Calculated properties

HSE06 run on Cs2NbO3F (I4mm) finished: calculated energy band gap = 2.93 eV
HSE12s run on Na2ScCoO4 (P2/m, #10) finished: calculated energy band gap = 4.47 eV
HSE06 run on Cu2Cd3Sn (Cmmm) finished: calculated energy band gap = 0.00 eV
r²SCAN+D3(BJ) run on TiMo2S2Se4 (P3m1, #156), -3% uniaxial strain along [1-100] finished: calculated energy band gap = 0.00 eV
HSE06 run on Co2AlInO8 (P-1) finished: calculated energy band gap = 0.00 eV
PBEsol run on Pd2NiSi4 (C2/m), -1.6% uniaxial strain along [100] (remark: doubtful: it relaxed to a cell whose proportions differ from the given one's by over 8%) finished: calculated energy band gap = 0.00 eV
PBEsol run on Th3P4-type Sm3S4 finished: calculated energy band gap = 0.00 eV
HSEsol run on Ca2Co3Ag (R-3m, #166) finished: calculated energy band gap = 0.00 eV
LDA run on PS3F (Pc, #7), +3.6% biaxial strain in the (100) plane, other dimensions held finished: calculated energy band gap = 2.20 eV
HSE12 run on HgF (I4/mmm, #139) finished: calculated energy band gap = 2.13 eV
HSE06 run on CaLaAgSSe2 (Cmcm, #63) finished: calculated energy band gap = 2.14 eV
HSE06 run on Ga3AlPAs3 (Pmm2, #25), +1.5% uniaxial strain along [100] finished: calculated energy band gap = 1.85 eV
BEEF-vdW run on Ba4CuO5 (I4/m), on the lattice of Ca4CuO5 finished: calculated energy band gap = 0.56 eV
rVV10 run on C26H12F2N2O4 (P21/c), at 0.5 GPa (remark: doubtful: the cell isn't fully relaxed) finished: calculated energy band gap = 1.41 eV
mBEEF run on RuPtAl2 (Pmmm), P4/mmm order with 33% unlike pairs finished: calculated energy band gap = 0.00 eV
evGW0@PBEsol run on Cd6ZrO8 (Fm-3m, #225), at 2 GPa finished: calculated energy band gap = 1.12 eV
HSEsol run on GePBr (P63mc), at 2 GPa finished: calculated energy band gap = 0.53 eV
HSEsol run on NbMoWPt2Si6 (P1, #1) finished: calculated energy band gap = 0.00 eV
HSE06 run on SnS2 (Fd-3m, #227), +3.6% shear strain between [001] and [110] finished: calculated energy band gap = 2.04 eV [measured: unstrained SnS2 (P-3m1): band gap 2.14 eV (300 K, optical absorption)]
HSE12s run on CdZn5Ga4 (R-3m, #166) finished: calculated energy band gap = 0.00 eV
HSE06 run on PdGeTe3 (C2/m, #12) finished: calculated energy band gap = 0.66 eV
PBEsol run on MnB4 (Immm, #71), spins parallel finished: calculated energy band gap = 0.00 eV
HSE06 run on CdHg3PbSe5 (Imm2, #44) finished: calculated energy band gap = 0.76 eV
LC-ωPBE run on AgC2N3 (Pnma, #62) finished: calculated energy band gap = 10.12 eV